TASK run on Ge2PbS3 (P-3m1, #164) finished: CBM effective mass = 0.15 m_0
r2SCAN run on Hf2Ti2Ge3 (C2/m, #12) finished: DOS within ~0.2 eV of EF = 0.484 states/eV per atom
r2SCAN run on Na2IrF6 (sodium hexafluoroiridate(IV)) (P-31m, #162), at 2.5 gigapascals finished: cell length a = 5.360 angstrom, cell parameter along the c axis = 4.565 angstrom, crystallographic density Dx = 5.149 g/cm3, average nearest-neighbor distance ⟨dNN⟩ = 2.006 angstrom, distance from fluorine to the closest atom in its first coordination shell = 1.942 angstrom, longest F–neighbour distance in the first coordination sphere = 1.942 angstrom
PBEsol run on Co3Cu3Al2 (Amm2), -0.75% biaxial strain in the (001) plane finished: DOS within ~0.2 eV of EF = 0.916 states/eV per atom, spin polarisation near the Fermi level = -48.54 %, largest single-site spin moment (m_max) = 0.840 μB, energy relative to the unstrained structure = 1.311 meV/atom, average of the two in-plane principal stresses (tension taken as positive) = -2.328 GPa
LDA run on CuGaN2Se6 (P-31c, #163) (remark: doubtful: it includes the strain energy of another functional's geometry) finished: formation energy from the elements = 0.20 eV per atom
PBEsol run on Sr2CuAuO4 (C2/m) finished: formation energy from the elements = -1.65 eV per atom
PBEsol run on Cr2Mo5 (C2/m) finished: DOS within ~0.2 eV of EF = 0.685 states/eV per atom, GH = 116.9 GPa, Hill-averaged Young's modulus = 307.2 GPa, ν_VRH = 0.314, longitudinal wave speed cL in a polycrystal = 6.650 km/s, speed of sound (shear waves, polycrystal) = 3.464 km/s
PBEsol run on IrPtGe2Si2 (R-3m, #166) finished: average volume per atom = 16.5 A^3/atom
SevenNet-0 (machine-learned potential) run on Ru9Rh (P-6m2, #187) finished: average volume per atom = 14.0 A^3/atom
PBEsol run on Ba2HfO4 (I4/mmm), at 15 GPa finished: speed of sound (shear waves, polycrystal) = 2.841 km/s, Debye temperature derived from elastic moduli = 385.6 K
RPA@r²SCAN run on As2TeSeBr2 (Pm, #6) finished: formation energy from the elements = -0.27 eV per atom
r2SCAN run on SnPb4Se5 (R-3m), +1.2% uniaxial strain along [1-100] finished: cell length a = 4.383 angstrom, cell parameter along the c axis = 53.00 angstrom, crystallographic density Dx = 7.638 g/cm3, average nearest-neighbor distance ⟨dNN⟩ = 3.068 angstrom, distance from tin to the closest atom in its first coordination shell = 3.029 angstrom, longest Sn–neighbour distance in the first coordination sphere = 3.041 angstrom
PBEsol+DMFT run on Sc3CoGa3Ge2 (P-62m) finished: maximum long-time d-shell magnetic moment in the paramagnetic phase = 0.083 μB, maximum equal-time d-shell moment = 1.391 μB, m*/m_band = 1.064
PBEsol run on MgCdHg2Se4 (R3m, #160), R3m ordering, 40% unlike pairs finished: average volume per atom = 28.1 A^3/atom
r²SCAN+rVV10 run on Ni6Al5Ge (Cmmm, #65) finished: formation energy from the elements = -0.58 eV per atom
MACE-MPA-0+D3(BJ) (machine-learned potential) run on MgIn2SeSTe2 (Pc, #7) finished: GH = 13.80 GPa, Hill-averaged Young's modulus = 36.15 GPa, highest phonon frequency at q = 0 for the cell used in the calculation = 304.0 cm⁻¹, energy per atom referenced to the P1-ordered phase with 67% unlike pairs = 7.303 meV/atom, ν_VRH = 0.310, longitudinal wave speed cL in a polycrystal = 3.233 km/s
r2SCAN run on Ta3Nb3W4Mo4 (Amm2, #38), Amm2 ordering, 67% unlike pairs finished: computed band gap = 0.00 eV
r2SCAN run on ZrMo2SnSe8 (P2/m, #10), at 4 gigapascals finished: DOS within ~0.4 eV of EF = 0.364 states/eV per atom
r2SCAN run on Al7P2As3Bi2 (R3m, #160), (0001) plane strained biaxially by -0.8% finished: strain perpendicular to the (0001) plane = 0.385 %
PBEsol run on Ba4SiBr4 (C2/m, #12) finished: computed lowest direct bandgap = 0.312 eV
r2SCAN run on MgGeZn4O6 (P3, #143), with the lattice vectors of MgCdZn4O6 (remark: doubtful: a control may not isolate what it is meant to, or may not be quite as described) finished: CBM effective mass = 0.97 m_0
PET-OMat-S (machine-learned potential) run on Fe4Co8Ga3Si (Pm-3m, #221) finished: GH = 84.78 GPa, Hill-averaged Young's modulus = 221.7 GPa, C11 = 250.8 GPa, C12 = 162.3 GPa, C44 = 130.7 GPa, ν_VRH = 0.307
r2SCAN run on Cu4Zn3 (I4/mmm, #139) finished: DOS within ~0.2 eV of EF = 0.267 states/eV per atom
PBEsol run on Ba2ReNiO6 (Fm-3m, #225) finished: crystallographic density Dx = 7.973 g/cm3, average nearest-neighbor distance ⟨dNN⟩ = 2.113 angstrom, cell length a = 8.004 angstrom; vs measured: a = 8.053 Å
r²SCAN+D3(BJ) run on HfTiS4 (C2/m, #12) finished: formation energy from the elements = -1.72 eV per atom
B3PW91 run on K4InBrCl4 (Cm, #8), (001) plane strained biaxially by +2.4% finished: computed band gap = 4.57 eV
HSE06+D3(BJ) run on C3H12GaN (R3m) finished: CBM effective mass = 2.74 m_0
r2SCAN run on TaNb4MoC3 (Cm, #8) finished: crystallographic density Dx = 9.173 g/cm3, average nearest-neighbor distance ⟨dNN⟩ = 2.167 angstrom, cell length a = 16.18 angstrom, unit-cell parameter b = 3.117 angstrom, cell parameter along the c axis = 4.913 angstrom, β (conventional cell) = 90.07 deg
r2SCAN run on Sr2NiO3Cl (P4/nmm, #129) finished: C13 = 38.44 GPa, C33 = 56.17 GPa, C44 = 42.27 GPa, largest single-site spin moment (m_max) = 0.933 μB, ν_VRH = 0.218, longitudinal wave speed cL in a polycrystal = 4.972 km/s
PET-MAD-S 1.6 (machine-learned potential) run on Li2MgI4 (P-1, #2) finished: GH = 12.71 GPa, Hill-averaged Young's modulus = 31.39 GPa, highest phonon frequency at q = 0 for the cell used in the calculation = 294.2 cm⁻¹, energy relative to the Cmmm ordering = 30.96 meV/atom, ν_VRH = 0.235, longitudinal wave speed cL in a polycrystal = 2.939 km/s
PET-OMat-S (machine-learned potential) run on HgS (mercury sulfide) (R3m, #160), with the lattice vectors of CdS finished: GH = 16.81 GPa, Hill-averaged Young's modulus = 45.95 GPa, C11 = 81.17 GPa, C12 = 48.11 GPa, C13 = 42.17 GPa, C33 = 91.30 GPa
r2SCAN run on Fe3CoSi4 (R3, #146), (0001) plane strained biaxially by +1.2% finished: net magnetization = 0.41 μB per atom